Calculated properties

| Crystal | Symmetry | Case | experiment | Method | Remark | Result |
|---|---|---|---|---|---|---|
| In₂Al₃P₄Sb | Imm2, No. 44 | - | - | HSE06 | - | calculated smallest valence-to-conduction band gap at the same k-point 1.698 eV |
| HgGa₄As₄Se | R3m, No. 160 | uniaxial ε_[11̄00] = +3.6%, ε⊥ = 0 | - | r²SCAN | - | calculated smallest valence-to-conduction band gap at the same k-point 0.224 eV |
| Na₄Ga₄As₃P | P1, No. 1 | - | - | HSE06 | - | calculated smallest valence-to-conduction band gap at the same k-point 1.101 eV |
| RbICl6 | R-3m | - | - | LDA | - | calculated smallest valence-to-conduction band gap at the same k-point 1.972 eV |
| Nb₂Os₃Sn₂ | R3m, No. 160 | uniaxial [0001] strain of -1% | - | r²SCAN | - | calculated smallest valence-to-conduction band gap at the same k-point 0.977 eV |
| InGaS₃ | Cmc2₁, No. 36 | biaxially strained by +2.4% in the (010) plane, cell otherwise fixed | unstrained InGaS3 (P61): band gap = 2.73 eV (imaging spectroscopic ellipsometry) | rev-vdW-DF2 | - | calculated smallest valence-to-conduction band gap at the same k-point 1.332 eV |
| PbFI | - | sheet, uniaxial strain εyy = +1%, y in-plane and ⊥ shortest lattice vector | - | N12-SX | - | calculated smallest valence-to-conduction band gap at the same k-point 3.665 eV; E(ε) − E(0) 0.165 meV/atom; uniaxial stress (tension positive) 0.460 N/m |
| Ca2GeAs2 | Cmc21 | on the lattice of Ca2GeP2 | - | HSE06 | - | calculated smallest valence-to-conduction band gap at the same k-point 1.043 eV |
| TlH2N | P21/m | +1.5% biaxial strain in the (001) plane, other dimensions held | - | rev-vdW-DF2 | doubtful: a control may not isolate what it is meant to, or may not be quite as described | calculated smallest valence-to-conduction band gap at the same k-point 0.925 eV |
| C₁₀H₈N₂S₂ | P2₁/c, No. 14 | P = 4 GPa | - | HISS | - | calculated smallest valence-to-conduction band gap at the same k-point 3.711 eV; harmonic mean of the directional hole effective masses 1.111 m₀ |
| Zr4Pt4SnGeSi2 | Pm | -1.2% uniaxial strain along [001] | - | PBEsol | - | calculated smallest valence-to-conduction band gap at the same k-point 1.145 eV |
| CHN | I4mm, No. 107 | - | - | LDA | - | calculated smallest valence-to-conduction band gap at the same k-point 6.223 eV |
| SnGeSe2 | Pmn21 | +1% uniaxial strain along [100], other dimensions held | - | HSE06 | - | calculated smallest valence-to-conduction band gap at the same k-point 1.364 eV |
| CaTiPb2O6 | F-43m | - | - | HSE06 | - | calculated smallest valence-to-conduction band gap at the same k-point 3.557 eV; median ħω of optical transitions 7.490 eV |
| SnSi₄O₉ | C2, No. 5 | P = 6 GPa | - | r²SCAN0 | - | calculated smallest valence-to-conduction band gap at the same k-point 5.311 eV |
| Mg₂Zn₃SSe₄ | R3m, No. 160 | - | - | vdW-DF-C09 | - | calculated smallest valence-to-conduction band gap at the same k-point 1.670 eV |
| TiSeO | P3₁, No. 144 | constrained to the GeSeO lattice | - | r²SCAN | - | calculated smallest valence-to-conduction band gap at the same k-point 1.598 eV |
| Zn₂STe | I4̄2d, No. 122 | - | - | HSE06 | - | calculated smallest valence-to-conduction band gap at the same k-point 2.418 eV |
| Hf2ZrTiO8 | C2/m | - | - | PBEsol | - | calculated smallest valence-to-conduction band gap at the same k-point 2.512 eV |
| wurtzite BeTe | - | - | BeTe (F-43m): smallest direct gap = 4.2 eV | WC | - | calculated smallest valence-to-conduction band gap at the same k-point 2.751 eV |
| Sr₂Li₂TiSe₅ | C2/m, No. 12 | - | - | optPBE-vdW | - | calculated smallest valence-to-conduction band gap at the same k-point 0.256 eV |
| In₃AlAs₂Sb₂ | P4̄m2, No. 115 | - | - | B3PW91 | - | calculated smallest valence-to-conduction band gap at the same k-point 0.775 eV |
| BaPtTeO₆ | P312, No. 149 | - | - | DD-RSH-CAM | - | calculated smallest valence-to-conduction band gap at the same k-point 5.423 eV |
| NaAgGa₂Se₄ | I4̄2m, No. 121 | - | - | LDA | - | calculated smallest valence-to-conduction band gap at the same k-point 0.337 eV |
| C₁₀H₄Br₂N₄S₄ | P2₁/c, No. 14 | P = 4 GPa | - | rVV10 | - | calculated smallest valence-to-conduction band gap at the same k-point 1.154 eV |
| SnPt₂S₃Se₃ | P3m1, No. 156 | (0001)-plane biaxial strain: -2.4% | - | HSE06+D3 | - | calculated smallest valence-to-conduction band gap at the same k-point 1.618 eV; E(ε) − E(0) 15.62 meV/atom; average in-plane normal stress (+ tensile, − compressive) -4.882 GPa |
| W₂MoS₆ | - | sheet | - | SCAN | - | calculated smallest valence-to-conduction band gap at the same k-point 1.708 eV |
| C₆H₂Cl₂O₄ | P2₁/c, No. 14 | biaxially strained by +2% in the (001) plane, cell otherwise fixed | - | DD-r²SCANH | - | calculated smallest valence-to-conduction band gap at the same k-point 3.579 eV |
| C6Cl4F8N2O6 | P-1 | - | - | PBE0-1/3+SOC | - | calculated smallest valence-to-conduction band gap at the same k-point 7.000 eV |
| Al2TeO6 | P-31m | +1.5% biaxial strain in the (11-20) plane | - | HSE03 | - | calculated smallest valence-to-conduction band gap at the same k-point 3.254 eV |
| AlSiO₃ | P3̄1m, No. 162 | (0001)-plane biaxial strain: +0.5% | - | QSGW | - | calculated smallest valence-to-conduction band gap at the same k-point 9.438 eV |
| PtF₄ | I4₁md, No. 109 | - | - | HSE06 | - | calculated smallest valence-to-conduction band gap at the same k-point 3.388 eV |